[rVV10] S (space group Cmcm): volume = 24.1 Å3/atom; vs expt.: S (Fddd): volume 26.15 Å³/atom (293 K, diffraction)
[PBEsol] CuAu-ordered InCuS2 (space group P-4m2), (001) plane strained biaxially by +1%: volume = 20.9 Å3/atom; vs expt.: unstrained InCuS2 (I-42d): volume 21.22 Å³/atom (diffraction)